formula & symmetry & system & method & remark & result & measured \\
\hline
CuFeO2 & C2/m & - & HSEsol & - & largest spin moment on one atom 4.175 μB & ordered moment = 4.17 μB (for Fe, 4 K, neutron powder diffraction) \\
RbCr5S8 & C2/m & +1.5% biaxial strain in the (001) plane & AM05 & - & largest spin moment on one atom 3.095 μB & - \\
LiHfCoGe & F$\bar{4}$3m & in the LiHfIrGe lattice & r²SCAN & - & largest spin moment on one atom 0.000 μB; Poisson's ratio (Hill average) 0.234; longitudinal speed of sound in a polycrystal 4.258 km/s; transverse speed of sound in a polycrystal 2.508 km/s; elastic Debye temperature 335.0 K & - \\
Mn3P & P6322 & - & HSE & not the ground state & largest spin moment on one atom 3.190 μB & - \\
VPt$_2$S$_6$ & R$\bar{3}$ & ↑↓↑↓ spin stacking of (10$\bar{1}$1) planes & r²SCAN & - & largest spin moment on one atom 1.178 μB & - \\
Mn$_3$CdO$_4$ & R$\bar{3}$m & - & PBEsol+SOC & - & largest spin moment on one atom 4.336 μB; largest orbital moment on one atom, in size 0.002 μB & - \\
HNiOF & R3m & ↑↑↓↓ spin order & MGGAC & - & largest spin moment on one atom 1.738 μB & - \\
SrCr$_2$O$_5$ & P2$_1$/m & - & GGA-PBEsol & - & largest spin moment on one atom 1.484 μB & - \\